B2 CoGa (Pm-3m) (+1% uniaxial strain along [001]) was studied in WC (remark: doubtful: the average over energy may be far from the value at the Fermi level itself, and can even change the other way), where its electronic DOS in a window of about ±0.2 eV centered on the Fermi energy equals 0.681 states/eV per atom and its mean Fermi speed equals 2.698 10⁵ m/s.

HfRu2In (P4/mmm) was studied in hybrid DFT (HSE06), where its enthalpy of formation equals -0.61 eV/atom.

Within SevenNet-0+D3(BJ) (machine-learned potential), trigonal Ba2MgF6 (P-3m1, No. 164) is found to have an enthalpy of formation of -3.79 eV/atom.

rhombohedral ScInAl2N4 (R3m, No. 160) was studied in DFT (LDA), where its effective mass of electrons equals 0.56 mₑ.

V6Mn4CoPd (I4/mmm) was studied in DFT (r2SCAN) (remark: doubtful), where its atomic volume equals 13.5 Å³ per atom.

CdSe (I4/m) was studied in CAM-B3LYP, where its atomic volume equals 34.6 Å³ per atom. In the lab, CdSe (P63mc) shows a volume of 28.05 Å³/atom (diffraction).

Within r²SCAN+D4, TlGa3O4Cl4 (Fmm2) is found to have an effective mass of electrons of 0.38 mₑ.

Within hybrid DFT (HSE06), MgZn4Se2Te3 (R3m) is found to have a calculated band gap Eg of 1.57 eV.

C11b Zr2Pd was studied in PET-OMat-S (machine-learned potential), where its enthalpy of formation equals -0.49 eV/atom.

tetragonal Ru2CuAl (P4/mmm, No. 123) was studied in LDA (VWN) (remark: doubtful), where its mean Fermi speed equals 3.826 10⁵ m/s.

NbNi (P21/m) was studied in hybrid DFT (HSE06), where its enthalpy of formation equals -0.10 eV/atom. As measured, NbNi (phase not stated) has a formation enthalpy of -45.2 kJ/mol, or -0.234 eV/atom.

Within TPSSh, tetragonal Ga2SiTe (I-42d, No. 122) (under uniaxial strain of -2% in the [001] direction) is found to have a calculated minimum vertical band gap of 1.422 eV.

C54 TiSi2 (Fddd, No. 70) was studied in DFT (r2SCAN), where its atomic volume equals 14.0 Å³ per atom. Measurements on TiSi2 (Fddd) find a volume of 14.14 Å³/atom (diffraction).

tetragonal Ti8NbVCo2 (I4/mmm, No. 139) ((001) biaxial strain, ε = +1%) was studied in HSEsol+SOC, where its electronic DOS in a window of about ±0.4 eV centered on the Fermi energy equals 1.123 states/eV per atom.

Within r²SCAN+D3(BJ), fcc Ir ((111) biaxial strain, ε = +0.8%) is found to have an electronic DOS in a window of about ±0.2 eV centered on the Fermi energy of 0.893 states/eV per atom, a mean Fermi speed of 8.060 10⁵ m/s, a directionally averaged bare plasma frequency of 10.79 eV, a bare in-plane plasma frequency ωp,ab of 10.80 eV, a c-axis unscreened plasma energy of 10.77 eV and a direction-averaged resistivity scaling figure of merit (ρ0λ) of 3.741 10⁻¹⁶ Ω m². As measured, Ir (Fm-3m) has a product of resistivity and mean free path of 3.8 10⁻¹⁶ Ω m² (film, 295 K, by Fuchs' model, Fuchs-Sondheimer fit of resistivity against thickness).

Within PET-OMat-S (machine-learned potential), cubic HfZrMoCu (F-43m, No. 216) (remark: without LO-TO splitting) is found to have a highest optical phonon frequency at Γ of 190 1/cm.

cubic Ba2RuH6 (Fm-3m, No. 225) was studied in DFT-PBEsol, where its density equals 5.090 g/cm^3, its ⟨dNN⟩ equals 1.965 Å, its a-axis length equals 7.927 Å and its mean Ba-site bond distance (CN = 12) equals 2.815 Å.

orthorhombic Cd2PtO4 (Pbam, No. 55) was studied in DFT-PBEsol, where its enthalpy of formation equals -0.92 eV/atom.

trigonal CsTlZrF6 (P312, No. 149) was studied in hybrid DFT (HSE06), where its calculated band gap Eg equals 6.22 eV.

Within DFT (r2SCAN), ZrAuCu4 (F-43m) (-1.6% biaxial strain in the (111) plane) is found to have a lowest optical phonon frequency at Γ (imaginary shown as negative) of 106.8 1/cm.

SnGe (P-3m1) (at 1 GPa) was studied in DFT-PBEsol, where its atomic volume equals 28.1 Å³ per atom.

orthorhombic TiNb2RuN2 (Imm2, No. 44) was studied in MS-PBEl, where its calculated band gap Eg equals 0.00 eV.

monoclinic Mg2Si2PSb3 (C2, No. 5) was studied in DFT-PBEsol (remark: without LO-TO splitting), where its highest optical phonon frequency at Γ equals 435 1/cm.

tetragonal AuIn2 (P4/mmm, No. 123) was studied in LAK, where its electronic DOS in a window of about ±0.2 eV centered on the Fermi energy equals 0.413 states/eV per atom.

rhombohedral La2LuAlO6 (R-3, No. 148) was studied in PET-OMat-S (machine-learned potential), where its atomic volume equals 12.9 Å³ per atom.

Within DFT (LDA), monoclinic Cs2Li4LaAcAs4 (C2/m, No. 12) is found to have a hole conductivity effective mass (directional harmonic mean) of 0.353 mₑ.

Within DFT-PBEsol, Cs3Au2Br (Immm) (at 1 GPa) (remark: without LO-TO splitting) is found to have a highest optical phonon frequency at Γ of 95 1/cm.

Within HISS, OsPt5 (Cmmm) is found to have an electronic DOS in a window of about ±0.2 eV centered on the Fermi energy of 0.894 states/eV per atom.

Within DFT-PBEsol, orthorhombic PbHg2ZnS4 (Pmm2, No. 25) is found to have an enthalpy of formation of -0.36 eV/atom.

Within DFT-PBEsol, In3AsSb2 (P-3m1) is found to have an atomic volume of 25.9 Å³ per atom.

Within SOGGA, AgCuCdGeSe4 (I-4) is found to have an atomic volume of 23.8 Å³ per atom.

orthorhombic Mg2PN3 (Cmc2_1, No. 36) was studied in SOGGA11-X, where its calculated minimum vertical band gap equals 8.059 eV.